Computed values

Zn3MoN4 [Pmn21, no. 31] (start: r²SCAN) was studied in GW (G0W0@r2SCAN), where its theoretical Eg equals 3.33 eV.

Sc2Ir [Fd-3m, no. 227] was studied in r2SCAN, where its mass per unit volume equals 8.11 g/cc, its signed distance to the hull of all other phases (positive above) equals 49 meV atom⁻¹, its E_coh per atom equals 5.86 eV per atom and its DOS at the Fermi level equals 1.08 per eV per atom.

Within HSE06, LiScVO4 [Imma, no. 74] is found to have a theoretical direct gap Eg^dir of 3.02 eV.

Within r2SCAN, LiPt [P-6m2, no. 187] is found to have a mass per unit volume of 12.26 g/cc, a signed distance to the hull of all other phases (positive above) of -73 meV atom⁻¹ and a DOS at the Fermi level of 0.286 per eV per atom.

Within r2SCAN+D4, β-Cd(OH)2 is found to have a theoretical Eg of 2.31 eV. In the lab, Cd(OH)2 (P-3m1) shows a band gap of 4.45 eV (nanostructure, 40 nm, optical absorption).

Within PBEsol, ordered Hf0.25Zr0.75N [R-3m, no. 166] is found to have a bulk modulus B of 273 GPa.

The (0001) surface plane of K2SO3 [P-3m1, no. 164] was studied in r2SCAN+rVV10 (remark: may be polar), where its γ_surf equals 0.74 J m-2.

Within HSE06 with independent particles, at long wavelengths, BiMgF6 [R-3, no. 148] is found to have a long-wavelength birefringence in the independent-particle approximation with HSE06 bands of 0.003 and a HSE06 independent-particle refractive index in the long-wavelength limit of 1.59.

Within r2SCANh, BiZn2VO6 [P-1, no. 2] is found to have a theoretical Eg of 3.90 eV. As measured, it has a band gap of 2.4 eV (powder, diffuse reflectance).

Sc2GeS [I41/amd, no. 141] (temperature: 300, mass of: S, mass: 16.0) was studied in Boltzmann equation in r2SCAN, with S's mass set to 16, where its average phonon linewidth-to-frequency ratio at 300 K from the r2SCAN Boltzmann transport equation with the mass of one element modified equals 0.86 %, its relative coherence contribution to the lattice thermal conductivity at 300 K (BTE, r2SCAN, one element's mass changed) equals 1.61 %, its relative weight of four-phonon processes in the scattering of heat-conducting phonons at 300 K after changing the mass of one atomic species (r2SCAN Boltzmann transport) equals 6.0 % and its phonon mean free path at 50% cumulative lattice thermal conductivity at 300 K (BTE, r2SCAN, one element's mass changed) equals 57.4 nm.

Within HSE06, LaCoPO [P4/nmm, no. 129] is found to have a theoretical Eg of 0.00 eV. Experimentally, it has a band gap of 0 eV (metallic, no gap).

Within r2SCAN, the (100) surface of Mg3ZnO4 [Pm-3m] is found to have a γ_surf of 1.02 J m-2.